Calculations on Na2CoSnO4 in P2/m, No. 10 with HSE06 yield a calculated band gap of 2.93 eV. With PBEsol, we obtain for BaSn3Te4 in Pm-3m a calculated band gap of 0.19 eV. With LDA, we obtain for zinc-blende BeS in F-43m (+2% uniaxial strain along [001], other dimensions held) a calculated band gap of 2.89 eV. In the lab, unstrained BeS (F-43m) shows a band gap of 5.5 eV. Calculations on K3AgC4N4 in R3c, No. 161 with HSE06 yield a calculated band gap of 5.94 eV. With HISS, we obtain for Pd2Ga2Ge in P-3m1, No. 164 a calculated band gap of 0.00 eV. With WC, we obtain for Mg2ScAg in P4mm a calculated band gap of 0.00 eV. With HSE06, we obtain for SrNi2Si2N in I4/mmm, No. 139 (+2% uniaxial strain along [100]) a calculated band gap of 0.00 eV. Calculations on Li6OTe2 in Fm-3m, No. 225 with evGW0@PBEsol yield a calculated band gap of 2.06 eV. Calculations on TiTaCu2Ge4 in P4mm with PBEsol yield a calculated band gap of 0.00 eV. Calculations on MoTe2 (molybdenum(IV) telluride) in P6_3mc, No. 186 with mTASK yield a calculated band gap of 1.15 eV. In the lab, MoTe2 (phase not stated) shows a band gap of 1.0 eV (layer-type structure). Calculations on GaS (gallium monosulfide) in R-3m, No. 166 with DD-RSH-CAM yield a calculated band gap of 2.91 eV. In the lab, GaS (3-layer polytype, R-3m) shows a band gap of 2.55 eV (film, room-temperature photoluminescence). With HISS, we obtain for In5N2AsSb2 in R3m, No. 160 a calculated band gap of 0.00 eV. Calculations on ordered AlP0.5Sb0.5 in P3m1, No. 156 with SCAN0 yield a calculated band gap of 1.86 eV. With revTPSS, we obtain for Sc2AsN in P4/mmm, No. 123 a calculated band gap of 0.00 eV. Calculations on Ca2SnO4 in Pnma with RS-DDH yield a calculated band gap of 5.31 eV. As measured, Ca2SnO4 (Pbam) has a band gap of 5.05 eV. With r2SCAN+rVV10, we obtain for Ti5S2Se6Te2 in P3m1 (+2% biaxial strain in the (0001) plane, other dimensions held) a calculated band gap of 0.00 eV. With HSE06, we obtain for RhSn2 in Fm-3m, No. 225 a calculated band gap of 0.00 eV. In the lab, RhSn2 (C16, I4/mcm) shows a band gap of 0 eV (a metal, no gap). Calculations on AlNbO4 (aluminum orthoniobate) in F-43m, No. 216 (on the lattice of GaNbO4) with r2SCAN yield a calculated band gap of 5.18 eV. With HSE06, we obtain for ordered Sn0.25Si0.75 in Cm, No. 8 (-1.5% biaxial strain in the (001) plane) a calculated band gap of 0.69 eV. With vdW-DF-cx, we obtain for BaSeO4 in I41/amd a calculated band gap of 4.05 eV. With vdW-DF-cx, we obtain for SrRhGa6 in P4/mmm, No. 123 a calculated band gap of 0.00 eV. With RS-DDH, we obtain for Ba2WO5 in Pnma (+3.6% uniaxial strain along [100], other dimensions held) a calculated band gap of 5.04 eV. Experiment gives unstrained Ba2WO5 (Pnma) a band gap of 3.9 eV (powder, UV-vis diffuse reflectance). With HSE06, we obtain for FrIn2Cl3 in I4/mmm, No. 139 a calculated band gap of 3.16 eV. With r2SCAN, we obtain for Ga5AlAs4Sb2 in Pmm2, No. 25 a calculated band gap of 0.54 eV. Calculations on ilmenite nickel titanium trioxide in R-3, No. 148 with r2SCAN (remark: not the ground state) yield a calculated band gap of 2.16 eV. Calculations on YHSeS in Pm, No. 6 with r2SCAN+D3(BJ) yield a calculated band gap of 2.23 eV. Calculations on YZr3Al8 in P3m1, No. 156 with r2SCAN yield a calculated band gap of 0.00 eV. Calculations on tetrarooseveltite (bismuth orthoarsenate) (-1% biaxial strain in the (110) plane) with r2SCAN0 yield a calculated band gap of 5.40 eV. With HSE06, we obtain for Sc2TiN2 in Immm, No. 71 (on the lattice of Sc2ZrN2) a calculated band gap of 0.00 eV. Calculations on ordered Cd0.5Hg0.5S in R3m, No. 160 (on the lattice of CdHgSe2) with PBEsol yield a calculated band gap of 0.00 eV. With TASK, we obtain for ordered Ge0.6Sn0.4Se0.2Te0.8 in I4mm, No. 107 a calculated band gap of 0.20 eV. With r2SCAN+rVV10, we obtain for Ca2MgSe3 in Cc, No. 9 a calculated band gap of 3.40 eV.